With DFT-r2SCAN, we obtain for Y8NSe3S3 in R-3m a density of states within about 0.4 eV of the Fermi energy of 0.353 states/eV per atom.

Calculations on the (100) face of PdRuO4 in Cmmm, orthorhombic (9.5-Å-thick slab) with mBEEF (remark: doubtful: it includes the strain energy of another functional's geometry) yield a surface energy of 1.29 J m-2.

Calculations on the (11-20) face of W3TaN4 in P-6m2, hexagonal (5.7-Å-thick slab) with DFT-PBEsol yield a surface energy of 2.25 J m-2.

With DFT-PBEsol, we obtain for the (001) face of NbTa2C3 in Cmcm, orthorhombic (8.9-Å-thick slab) an E_vac − E_F of 3.64 eV.

Calculations on TiHf3Se8 in P2/m, monoclinic with HSE06+D3(BJ) (remark: doubtful: it includes the strain energy of another functional's geometry) yield a formation energy of -1.45 eV/atom.

With DFT (LDA), we obtain for the (11-20) face of Sn2Ag5Pd in P3m1, trigonal (6.1-Å-thick slab) a density of states within about 0.2 eV of the Fermi energy of 0.317 states/eV per atom.

With DFT-r2SCAN, we obtain for the (100) face of Cs2AsF5 in I4mm, tetragonal (13.2-Å-thick slab) a calculated VBM–CBM gap of 5.12 eV.

Calculations on HfZrS3Te in Pm with r²SCAN+D3(BJ) yield a volume per atom of 25.0 A^3/atom.

Calculations on Sc5In2GaN8 in Cm with DFT-HSE06 yield a calculated largest energy gap near the Fermi level of 2.352 eV and a calculated energy of the lowest unoccupied state relative to the highest occupied state of 2.352 eV.

Calculations on a slab model of the (001) surface of CmAs (~12 Å thick, outermost Cm replaced by Sn) with DFT-PBEsol yield a calculated VBM–CBM gap of 0.00 eV.

Calculations on the point defect P_Si (site 10 of 11) in Sn3Si11C2 in P3m1, trigonal (doped with 2.27% phosphorus) with DFT-HSE06 (remark: doubtful: the cells may differ in a second way, such as a distortion that only some of them made, so their differences needn't come from the stated change) yield a density of states within about 0.4 eV of the Fermi energy of 0.098 states/eV per atom.

With DFT-HSE06, we obtain for the neutral point defect Fe_Co (next to 6 Co, 7 Fe and 1 Pt) in Pt2Co7Fe5 in C2/m, monoclinic (28-atom supercell, elemental reference states) (remark: doubtful: it includes the strain energy of another functional's geometry) a ΔE_f of 0.63 eV.

Calculations on the (010) face of Cd3SSeTe in Cc, monoclinic (11.3-Å-thick slab) with DFT-HSE06 yield an avg. NN distance r_NN of 2.583 Å, a film thickness (nucleus to nucleus) of 9.758 Å and a smallest interatomic separation of 2.430 Å.

With r²SCAN+D3(BJ), we obtain for the (110) face of ZnRhSb in F-43m, cubic (4.3-Å-thick slab) an E_vac − E_F of 4.42 eV.

Calculations on K2Fr4I5Cl in P-3m1, trigonal with PET-MAD-S 1.6 (machine-learned potential) yield a formation energy of -1.85 eV/atom.

Calculations on the (100) face of MnV2Ti in Immm, orthorhombic (8.8-Å-thick slab) with MACE-MPA-0 (machine-learned potential) yield a surface energy of 2.51 J m-2.

Calculations on a slab model of the (11-20) surface of NiPd (thickness ≈ 8 Å, Fe substituted for the outermost Pd) with DFT-HSE06 yield an E_vac − E_F of 3.82 eV.

With DFT-PBEsol, we obtain for Cu2ZnSnS4 in Pmc21 a formation energy of -0.45 eV/atom. Experimentally, Cu2ZnSnS4 (I-4) has a formation enthalpy of -467.6 kJ/mol.

Calculations on the (001) surface of Al2O3 in P21/c (7.5 Å film) with DFT-r2SCAN yield a calculated VBM–CBM gap of 3.31 eV. When bulk Al2O3 (phase not stated) is measured, the band gap is 8.7 eV.

With DFT-HSE06, we obtain for the (100) face of Pb5Se2Te3 in Immm, orthorhombic (8.9-Å-thick slab) (remark: doubtful: the cells may differ in a second way, such as a distortion that only some of them made, so their differences needn't come from the stated change) an avg. NN distance r_NN of 2.930 Å and a smallest interatomic separation of 2.840 Å.

Calculations on the (100) face of RhSbO4 in I41md, tetragonal (9.8-Å-thick slab) with DFT-HSE06 (remark: doubtful) yield a calculated VBM–CBM gap of 0.65 eV.

Calculations on the (110) surface of KCaClBr2 in Cmcm (12.1 Å film) with r²SCAN+D3(BJ)-ATM yield a calculated VBM–CBM gap of 4.81 eV.

With r²SCAN+SOC, we obtain for In substituting for Ga in Ca5GaGe2 in I4/mcm (1 in 4) (remark: doubtful: the average over energy may be far from the value at the Fermi level itself, and can even change the other way) a density of states within about 0.4 eV of the Fermi energy of 0.589 states/eV per atom.

Calculations on the (001) face of LaSrSi3 in Cmcm, orthorhombic (14.1-Å-thick slab) with DFT-r2SCAN yield a surface energy of 0.65 J m-2.

Calculations on the (100) face of MnRaSbF in P4/nmm, tetragonal (6.7-Å-thick slab) with HSE03 (remark: not the ground state) yield a calculated VBM–CBM gap of 0.00 eV.

With DFT-PBEsol, we obtain for the point defect Sc_Ti in PtCoWTi in Pmmm, orthorhombic (1-in-8 replacement) a substitutional energy of 0.69 eV.

With PET-MAD-S 1.6 (machine-learned potential), we obtain for a neutral Mg vacancy in MgScRh4 in F-43m (24-atom cell, from the pure elements) a ΔE_f of 2.85 eV.

With BEEF-vdW, we obtain for the neutral point defect V_Ga (site 2 of 4) in Ga10NiCe2 in I4/mmm, tetragonal (26 atoms per supercell) (remark: doubtful) a total magnetization of the cell of 3.423 μ_B.

Calculations on Pb substituting for Sn in Ta6CoSn2 in P31m (1 in 6) with DFT-r2SCAN yield a lattice parameter along the a axis of 7.373 Å, a cell length c of 3.451 Å, an average distance from the impurity site to the 9 nearest atoms of 2.898 Å and a relative variation of the volume per atom of 0.505 %.

Calculations on the (10-11) surface of IrCo in P-3m1 (6.6 Å film) with DFT-PBEsol yield a density of states within about 0.2 eV of the Fermi energy of 1.296 states/eV per atom, a DOS spin polarization near E_F of -28.20 % and a largest atomic spin magnetic moment of 1.880 μ_B.

With DFT-r2SCAN, we obtain for the (11-20) face of hexagonal cesium trichlorovanadate(II) (10.8-Å-thick slab) (remark: not the ground state) a magnetic moment of 0.60 Bohr magnetons per atom.

Calculations on the (100) face of PdBaSi3 in I4mm, tetragonal (4.4-Å-thick slab) with r²SCAN+SOC yield a density of states within about 0.2 eV of the Fermi energy of 0.504 states/eV per atom.